{"compound": "monoclinic PbCdBr2I2", "space_group": "#12", "system": "nanosheet, number of layers: 4", "method": "HSE06+D3(BJ)", "calculated smallest direct gap [eV]": 3.626, "directionally averaged hole effective mass (harmonic mean) [m₀]": 0.693}
{"compound": "trigonal BaMg2FeH8", "space_group": "#164", "system": "(10-10)-oriented surface, 7.8 Å thick film", "method": "hybrid DFT (HSE06)", "calculated smallest direct gap [eV]": 3.811}
{"compound": "LiAgSO4", "space_group": "I-4", "system": "(100) surface, 12.7 Å film", "method": "HSEsol", "calculated smallest direct gap [eV]": 4.631}
{"compound": "monoclinic Ba2NbN3", "space_group": "#15", "system": "(001)-oriented surface, 13.1 Å thick film", "method": "hybrid DFT (HSE06)", "calculated smallest direct gap [eV]": 2.890}
{"compound": "monoclinic Bi3InSb2Te9", "space_group": "#8", "method": "HSE06+D3(BJ)", "calculated smallest direct gap [eV]": 0.879, "directionally averaged hole effective mass (harmonic mean) [m₀]": 0.284}
{"compound": "monoclinic K2CdSbH", "space_group": "#11", "system": "(010)-oriented surface, 4.8 Å thick film", "method": "HSEsol", "calculated smallest direct gap [eV]": 2.155}
{"compound": "CsCdAs", "system": "(100)-oriented film, slab thickness of about 9 Å, indexed in the ordered cell, As atoms nearest the surface replaced with Sb", "method": "DFT (r2SCAN)", "calculated smallest direct gap [eV]": 0.753}
{"compound": "monoclinic In3GaAl2N6", "space_group": "#5", "system": "(100)-oriented surface, 14.9 Å thick film", "method": "hybrid DFT (HSE06)", "calculated smallest direct gap [eV]": 2.038}
{"compound": "monoclinic ordered Hf0.75Ti0.25S0.5Se1.5", "space_group": "#12", "system": "nanosheet, 1 layer thick", "method": "DFT (LDA)", "calculated smallest direct gap [eV]": 0.180}
{"compound": "monoclinic TaGaOCl4", "space_group": "#5", "method": "HISS+SOC", "calculated smallest direct gap [eV]": 3.451, "directionally averaged hole effective mass (harmonic mean) [m₀]": 0.793}
{"compound": "RbMgBi", "space_group": "P4/nmm", "system": "(100) surface, 7.4 Å film", "method": "revTPSS", "calculated smallest direct gap [eV]": 0.539}
{"compound": "monoclinic K2HOBr", "space_group": "#11", "system": "(010)-oriented surface, 4.2 Å thick film", "method": "hybrid DFT (HSE06)", "calculated smallest direct gap [eV]": 4.676}
{"compound": "trigonal MgCd2STe2", "space_group": "#156", "system": "(11-20)-oriented surface, 11.0 Å thick film", "method": "hybrid DFT (HSE06)", "calculated smallest direct gap [eV]": 2.318}
{"compound": "rhombohedral Ta2WMoO11", "space_group": "#160", "method": "optB88-vdW", "calculated smallest direct gap [eV]": 2.566}
{"compound": "1T-PdSe2", "space_group": "#164", "system": "nanosheet, 1 layer thick", "method": "r2SCAN+rVV10", "calculated smallest direct gap [eV]": 1.211}
{"compound": "monoclinic PbSeO4", "system": "(001)-oriented surface, 7.0 Å thick film", "lab value": "bulk PbSeO4 (P21/c): band gap = 4.3 eV (powder, diffuse reflectance)", "method": "hybrid DFT (HSE06)", "calculated smallest direct gap [eV]": 4.964}
{"compound": "orthorhombic ordered Ga0.4Al0.6P0.8As0.2", "space_group": "#44", "system": "(010)-oriented surface, 5.8 Å thick film", "method": "hybrid DFT (HSE06)", "calculated smallest direct gap [eV]": 1.224}
{"compound": "monoclinic CuGaOS", "space_group": "#14", "system": "(001)-oriented surface, 8.8 Å thick film", "method": "DFT-PBEsol", "calculated smallest direct gap [eV]": 1.275}
{"compound": "Mg2SSe", "space_group": "I-42d", "system": "(110) surface, 10.2 Å film", "method": "HISS", "calculated smallest direct gap [eV]": 4.350}
{"compound": "CuI", "space_group": "P-3m1", "lab value": "CuI (F-43m): band gap = 3.0 eV, hole mass = 1.4 m_e (from emission band temperature shift, exciton-electron collision emission)", "method": "HISS+SOC", "calculated smallest direct gap [eV]": 3.122, "directionally averaged hole effective mass (harmonic mean) [m₀]": 0.529}
{"compound": "orthorhombic YSc2N3", "space_group": "#59", "system": "(100)-oriented surface, 4.9 Å thick film", "method": "HISS", "calculated smallest direct gap [eV]": 0.660}
{"compound": "tetragonal Cs3H2F", "space_group": "#139", "system": "(100)-oriented surface, 8.7 Å thick film", "method": "DFT (LDA)", "remark": "doubtful: the pseudopotential, basis or grid may have caused an error", "calculated smallest direct gap [eV]": 2.478}
{"compound": "Al3PAs2", "space_group": "P63mc", "system": "(10-10) surface, 3.4 Å film", "method": "DFT (r2SCAN)", "calculated smallest direct gap [eV]": 3.004}
{"compound": "rhombohedral ordered Mg0.5Cd0.25Zn0.25Te", "space_group": "#160", "system": "(11-20)-oriented surface, 6.7 Å thick film", "method": "HISS", "calculated smallest direct gap [eV]": 3.123}